Computed values

formula & symmetry & system & method & volume [Å³/atom] & experiment \\
\hline
rhombohedral Y4Ni2ZnGa & R-3m & - & PET-OMat-S (machine-learned potential) & 21 & - \\
rhombohedral La2PbI2 & R-3m & -0.5% (001) biaxial strain & rev-vdW-DF2 & 40 & - \\
Y2HgAl & P4/mmm & - & DFT-PBEsol & 24 & - \\
tetragonal La2MnO4 & I4/mmm & - & DFT-PBEsol & 13 & - \\
rhombohedral P2O3 & R3m & - & r2SCAN+rVV10 & 17 & P2O3 (P21/m): volume 16.60 Å³/atom (diffraction) \\
orthorhombic Pd3Ag2Bi & Cmmm & - & OFR2 & 17 & - \\
orthorhombic Y3Pt & Cmcm & under an applied pressure of 6 GPa & PET-MAD-S 1.6 (machine-learned potential) & 25 & - \\
hexagonal VIr7 & P-6m2 & - & r2SCAN+rVV10 & 14 & - \\